Calculated properties

compound & symmetry & case & measured & method & remark & result \\
\hline
rhodium(III) fluoride (RhF3) & No. 167 & - & volume = 11.64 Å³/atom (diffraction) & r2SCAN+D3(BJ)-ATM & - & average volume per atom 11.6 Å^3/atom \\
strontium monosilicide (SrSi) & No. 62 & - & - & r2SCAN meta-GGA & doubtful & room-temperature resistivity 42.1 μΩ cm \\
Cd2RbCsP2 & No. 164 & - & - & TM & - & calculated band-gap energy 0.45 eV \\
CsScS2 & R-3m & - & - & BLYP & - & average volume per atom 27.7 Å^3/atom \\
elemental gallium (Ga) & No. 166 & at 3 GPa & - & MS-PBEl & - & DOS within ~0.4 eV of EF 0.251 states/eV per atom \\
Ni2Fe2PdCr & No. 44 & - & - & HSE06 hybrid DFT & not the ground state & net magnetic moment μ 2.07 μB/atom \\
Mn2BaSb2 & No. 139 & +2% axial strain in the [100] direction & - & r2SCAN meta-GGA & not the ground state; doubtful & average volume per atom 29.0 Å^3/atom \\
AgCdIrH6 & F-43m & on the lattice of NaCdIrH6 & - & HSE06 hybrid DFT & without LO-TO splitting & maximum zone-center phonon frequency (no LO-TO splitting) 2132 cm⁻¹ \\
NbRuIrCo & Pmmm & +1.6% biaxial strain in the (001) plane & - & r2SCAN meta-GGA & - & average volume per atom 14.0 Å^3/atom \\
zinc-blende InSb & F-43m & +4.5% biaxial strain in the (111) plane & unstrained InSb (sphalerite, F-43m): band gap = 0.18 eV (at Γ) & DFT (PBEsol) & - & calculated band-gap energy 0.00 eV \\
InZn2Hf3 & No. 123 & -0.5% axial strain in the [001] direction & - & HSE06 hybrid DFT & - & calculated band-gap energy 0.00 eV \\
niobia (Nb2O5) & No. 59 & - & Nb2O5 (C2/c): volume = 11.91 Å³/atom (diffraction) & rVV10 & - & average volume per atom 14.4 Å^3/atom \\
PbMg2S3 & No. 164 & +2% biaxial strain parallel to (0001), zero out-of-plane strain & - & r2SCAN meta-GGA & - & average nearest-neighbor distance 2.719 Å; shortest S–neighbor distance in the first coordination shell 2.662 Å; longest S–neighbour distance in the first coordination sphere 2.971 Å \\
Mg2BeO3 & No. 44 & - & - & HSE06 hybrid DFT & - & me* 0.39 m0 \\
Sr2Sc2O5 & C2/m & at 10 GPa & - & HSE06 hybrid DFT & - & calculated Eg^dir 5.065 eV \\
AuSrSb & No. 194 & - & - & DFT (PBEsol) & without LO-TO splitting & maximum zone-center phonon frequency (no LO-TO splitting) 156 cm⁻¹ \\